DFT results

1. Sb2O3 (C2/m): DFT (PBE) theoretical band gap 3.0 eV; vs measured: Sb2O3 (phase not stated): band gap 4.2 eV
2. BaBeSiO4 (P31c): r2SCAN meta-GGA theoretical band gap 5.2 eV
3. K3P (P6_3/mmc), start: r²SCAN: GW (G0W0 from r²SCAN) theoretical band gap 1.1 eV
4. Na7Ge2SbO10 (C2/m): HSE06 hybrid DFT theoretical band gap 4.0 eV
5. GaAsO3 (P-31c): HSE06 hybrid DFT theoretical band gap 4.9 eV
6. GeHCl3 (Pnma), start: r²SCAN: GW (G0W0 from r²SCAN) theoretical band gap 8.2 eV
7. InTeCl (P2_1/c): r²SCAN+rVV10 theoretical band gap 2.1 eV
8. K6MgSi8 (Pa-3): HSE06 hybrid DFT theoretical band gap 2.6 eV
9. KAuTl4Se2 (I4/mcm): HSE06 hybrid DFT theoretical band gap 0.1 eV
10. Th3NiAs6 (P2_1/m): r2SCAN meta-GGA theoretical band gap 0.0 eV
11. dolomite-type MgSn(BO3)2: HSE06 hybrid DFT theoretical band gap 5.9 eV
12. RaSr2Bi2 (C2/c): HSE06 hybrid DFT theoretical band gap 0.8 eV
13. (H3O)2NaAl3F12 (R-3m): r²SCAN+rVV10 theoretical band gap 8.1 eV
14. BaLaAlTiO6 (F-43m): HSE06 hybrid DFT theoretical band gap 4.4 eV
15. Cr2NbWO8 (P2): r2SCAN meta-GGA theoretical band gap 0.0 eV
16. MnSnI4 (C2/m): r²SCAN+U+rVV10 theoretical band gap 2.3 eV
17. Cs2Ca(TeO3)2 (R-3m): DD-r²SCANH with spin-orbit coupling theoretical band gap 6.4 eV
18. CaGa2Se4 (Cccm): DD-RSH-CAM with spin-orbit coupling theoretical band gap 3.1 eV
19. TlAgSe (P-62m): DFT (PBE) theoretical band gap 0.0 eV
20. Rb2ZrF6 (P-3m1): DD-r²SCANH with spin-orbit coupling theoretical band gap 12.8 eV
21. metavariscite AlPO4·2H2O: HSE06 hybrid DFT theoretical band gap 7.6 eV
22. Lu2O3 (R-3c), treated as non-magnetic: HSE06 hybrid DFT theoretical band gap 5.9 eV; vs measured: Lu2O3 (Ia-3): band gap 5.5 eV
23. Bi2AlS2Cl5 (P-1): HSE06 hybrid DFT theoretical band gap 2.4 eV
24. CaB2C4 (I4/mmm): r2SCAN meta-GGA theoretical band gap 0.0 eV
25. SiPNH6 (P-1): r²SCAN+D4 theoretical band gap 3.7 eV
26. UO2(SeO3) (P21/m): HSE06 hybrid DFT theoretical band gap 4.1 eV
27. paraelectric SbSI (Pnma): HSE06 hybrid DFT theoretical band gap 2.3 eV; vs measured: band gap 1.88 eV
28. Bi2O3 (R-3c): HSE06 hybrid DFT theoretical band gap 3.2 eV; vs measured: Bi2O3 (δ): band gap 2.75 eV (indirect)
29. Ba3Lu4O9 (R32): HSE06 hybrid DFT theoretical band gap 4.7 eV; vs measured: Ba3Lu4O9 (R3): band gap 5.64 eV (powder, diffuse reflectance)
30. Ba2GeP2 (P2_1/c): HSE06 hybrid DFT theoretical band gap 0.9 eV
31. Li7SbTe2 (I4/mmm): r²SCAN+rVV10 theoretical band gap 1.5 eV
32. BaCl2F8 (I422): G0W0 with spin-orbit coupling theoretical band gap 7.9 eV